DFT results

## tetragonal Ga$_4$CoMn$_3$ [P4/mmm, No. 123], (110) in-plane biaxial strain of +2%
PBEsol results
density of states N(E) averaged over approximately E$_F$ ± 0.2 eV: 0.448 states/eV per atom
degree of spin polarisation around E$_F$: -19.17 %
largest local magnetic moment (spin contribution): 2.421 μB
direction-averaged in-plane stress σ$_{ip}$ (positive for tension): 4.157 GPa

## body-centered cubic Ga [Im$\bar{3}$m, No. 229]
PBEsol results
density of states N(E) averaged over approximately E$_F$ ± 0.2 eV: 0.403 states/eV per atom
average electron speed at the Fermi level: 16.35 10⁵ m/s
energy difference ΔE with respect to the Pa$\bar{3}$ phase: -6.26 meV atom⁻¹

## tetragonal FeW$_4$ [I4/m, No. 87]
PBEsol results
density of states N(E) averaged over approximately E$_F$ ± 0.2 eV: 0.683 states/eV per atom
degree of spin polarisation around E$_F$: 23.86 %
largest local magnetic moment (spin contribution): 2.103 μB

## W6NiGa [Pm-3], +3.6% biaxial strain in the (110) plane, other dimensions held
r²SCAN results
density of states N(E) averaged over approximately E$_F$ ± 0.2 eV: 0.592 states/eV per atom
energy difference ΔE with respect to the unstrained lattice: 71.39 meV atom⁻¹
direction-averaged in-plane stress σ$_{ip}$ (positive for tension): 19.46 GPa

## trigonal SnCdS [P3m1, No. 156]
PBEsol results
density of states N(E) averaged over approximately E$_F$ ± 0.2 eV: 0.329 states/eV per atom
average electron speed at the Fermi level: 7.872 10⁵ m/s

## Fe3Zn [I4/mmm]
optPBE-vdW results
density of states N(E) averaged over approximately E$_F$ ± 0.2 eV: 0.717 states/eV per atom
average electron speed at the Fermi level: 3.300 10⁵ m/s
degree of spin polarisation around E$_F$: -42.62 %
largest local magnetic moment (spin contribution): 2.409 μB
energy difference ΔE with respect to the Fm$\bar{3}$m phase: -18.82 meV atom⁻¹

## orthorhombic TiSiGe [Fdd2, No. 43], uniaxially strained by +3% along [100], zero transverse strain
LDA results
density of states N(E) averaged over approximately E$_F$ ± 0.2 eV: 0.345 states/eV per atom
tension-positive uniaxial stress: 7.715 GPa

## Zr2InN [P63/mmc], +0.5% uniaxial strain along [0001]
HISS results
density of states N(E) averaged over approximately E$_F$ ± 0.2 eV: 0.342 states/eV per atom
energy difference ΔE with respect to the unstrained lattice: 0.372 meV atom⁻¹
tension-positive uniaxial stress: 0.960 GPa

## monoclinic NiAgO$_2$ [C2/c, No. 15]
AM05+SOC results
density of states N(E) averaged over approximately E$_F$ ± 0.2 eV: 0.419 states/eV per atom
largest local magnetic moment (spin contribution): 0.565 μB
highest atom-resolved orbital moment m$_L$ in absolute value: 0.045 μB
expt.: NiAgO2 (2H hexagonal, charge-ordered sqrt3 x sqrt3 cell, P6322): ordered moment 1.522 μB (for Ni, 4 K, neutron powder diffraction)

## rhombohedral Sn$_7$Si$_2$C [R3m, No. 160]
HSE06 results
density of states N(E) averaged over approximately E$_F$ ± 0.2 eV: 0.167 states/eV per atom

## hexagonal CoTi$_3$Hf$_3$SeS [P$\bar{6}$, No. 174], (0001) in-plane biaxial strain of +0.8%
r²SCAN+SOC results
density of states N(E) averaged over approximately E$_F$ ± 0.2 eV: 0.555 states/eV per atom
energy difference ΔE with respect to the unstrained lattice: 1.976 meV atom⁻¹
direction-averaged in-plane stress σ$_{ip}$ (positive for tension): 1.866 GPa

## In2NBi [P3m1]
SCAN results
density of states N(E) averaged over approximately E$_F$ ± 0.2 eV: 0.367 states/eV per atom